First-principles data

| compound | space group | functional | remark | result | experiment |
|---|---|---|---|---|---|
| orthorhombic KSr$_{4}$P$_{2}$I$_{3}$ | Immm, no. 71 | HSE06 | - | calculated min. direct gap 2.40 eV | - |
| tetragonal SiO$_{2}$ | I-42d, no. 122 | HSE06 | - | calculated min. direct gap 7.47 eV | SiO2 (P42/mnm): optical gap = 8.75 eV (single crystal, 290 K, optical absorption threshold) |
| NaInGeSe4 | Pnma | HSE06 | - | calculated min. direct gap 2.30 eV; calculated electronic band gap E$_{g}$ with SOC included 2.26 eV | - |
| triclinic Te$_{3}$SO$_{12}$ | P-1, no. 2 | HSE06 | - | calculated min. direct gap 2.11 eV | - |
| orthorhombic CsAgPaSbSe$_{2}$ | Cmcm, no. 63 | HSE06 | - | calculated min. direct gap 1.06 eV; calculated electronic band gap E$_{g}$ with SOC included 0.65 eV | - |
| La3O2(O2)3 | Cm | r2SCAN | - | calculated min. direct gap 0.70 eV | - |
| monoclinic LiSrLaTeO$_{6}$ | Pc, no. 7 | HSE06 | - | calculated min. direct gap 5.61 eV; calculated electronic band gap E$_{g}$ with SOC included 5.48 eV | - |
| TiSn4Ge3O12 | I-42d | r2SCAN | - | calculated min. direct gap 2.57 eV | - |
| Mg2CdF6 | Pbcn | HSE06 | - | calculated min. direct gap 6.94 eV | - |
| monoclinic Na$_{2}$Ca$_{3}$(O$_{2}$)$_{4}$ | C2/c, no. 15 | HSE06 | - | calculated min. direct gap 4.60 eV; ρ 2.98 g/cc; energy above the convex hull of competing phases 61 meV/atom | - |
| orthorhombic ZrSn$_{2}$Se$_{4}$ | Pnma, no. 62 | rev-vdW-DF2 | - | calculated min. direct gap 0.58 eV | - |
| rhombohedral La$_{2}$BiInN$_{2}$ | R3m, no. 160 | HSE06 | - | calculated min. direct gap 0.94 eV; calculated electronic band gap E$_{g}$ with SOC included 0.22 eV; ρ 7.09 g/cc; energy above the convex hull of competing phases 26 meV/atom | - |
| monoclinic Ag$_{3}$F$_{2}$ | C2/m, no. 12 | HSE06 | - | calculated min. direct gap 2.40 eV | - |
| orthorhombic Mg$_{5}$Zn$_{4}$O$_{9}$ | Cmc2$_{1}$, no. 36 | HSE06 | - | calculated min. direct gap 3.86 eV | - |
| rhombohedral LuAlTeS$_{2}$ | R-3m, no. 166 | HSE06+D3 | - | calculated min. direct gap 2.89 eV; ρ 5.11 g/cc | - |
| hexagonal KCuPtS$_{3}$ | P6$_{3}$/mcm, no. 193 | HSE06 | - | calculated min. direct gap 2.03 eV; calculated electronic band gap E$_{g}$ with SOC included 1.60 eV | - |
| monoclinic Ga$_{2}$AlIrO$_{6}$ | P2$_{1}$/m, no. 11 | HSE06 | - | calculated min. direct gap 2.65 eV; calculated electronic band gap E$_{g}$ with SOC included 2.46 eV; ρ 7.15 g/cc; energy above the convex hull of competing phases 66 meV/atom | - |
| monoclinic CuScS$_{2}$ | C2/m, no. 12 | HSE06 | - | calculated min. direct gap 1.98 eV | CuScS2 (P3m1): smallest direct gap = 2.3 eV (optical absorption) |
| triclinic W$_{7}$S$_{22}$ | P1, no. 1 | HSE06 | - | calculated min. direct gap 2.34 eV; calculated electronic band gap E$_{g}$ with SOC included 1.99 eV | - |
| orthorhombic In$_{2}$SiO$_{5}$ | Pnnm, no. 58 | r2SCANh | - | calculated min. direct gap 3.82 eV; calculated electronic band gap E$_{g}$ with SOC included 3.73 eV; ρ 4.94 g/cc; energy above the convex hull of competing phases 70 meV/atom | - |
| TmTiO3Cl | C2/m | HSE06 | 4f levels left out | calculated min. direct gap 4.89 eV | - |
| tetragonal K$_{2}$HgGeSe$_{4}$ | I-42m, no. 121 | HSE06 | - | calculated min. direct gap 2.43 eV; calculated electronic band gap E$_{g}$ with SOC included 2.25 eV | - |
| trigonal ZrSn$_{2}$O$_{6}$ | P-31m, no. 162 | HSE06 | - | calculated min. direct gap 5.02 eV | - |
| YTi2O5F | Pnma | HSE06 | - | calculated min. direct gap 4.69 eV; ρ 4.61 g/cc; energy above the convex hull of competing phases 15 meV/atom | - |
| La2SiF2 | P-3m1 | HSE06 | - | calculated min. direct gap 0.80 eV; calculated electronic band gap E$_{g}$ with SOC included 0.48 eV | - |
| orthorhombic CaY$_{2}$O$_{4}$ | Pnma, no. 62 | HSE06 | - | calculated min. direct gap 5.31 eV | - |
| cubic Be$_{4}$PoTe$_{3}$ | P-43m, no. 215 | HSE06 | - | calculated min. direct gap 2.20 eV; calculated electronic band gap E$_{g}$ with SOC included 1.71 eV | - |
| CuBS2 | Cmc21 | HSE06 | - | calculated min. direct gap 1.91 eV | CuBS2 (I-42d): optical gap = 3.61 eV (at an unstated temperature, by diffuse reflectance, on a powder) |
| tetragonal Mg$_{4}$VO$_{5}$ | I4/m, no. 87 | HSE06 | - | calculated min. direct gap 3.25 eV; ρ 4.01 g/cc; energy above the convex hull of competing phases 8 meV/atom | - |
| trigonal Ba$_{8}$Hf$_{3}$Ta$_{4}$O$_{24}$ | P-3m1, no. 164 | HSE06 | - | calculated min. direct gap 4.86 eV | - |
| BiAs3O6 | P4332 | HSE06 | - | calculated min. direct gap 4.50 eV | - |
| BaCaTiO4 | P21/c | HSE06 | - | calculated min. direct gap 5.92 eV; calculated electronic band gap E$_{g}$ with SOC included 5.90 eV | - |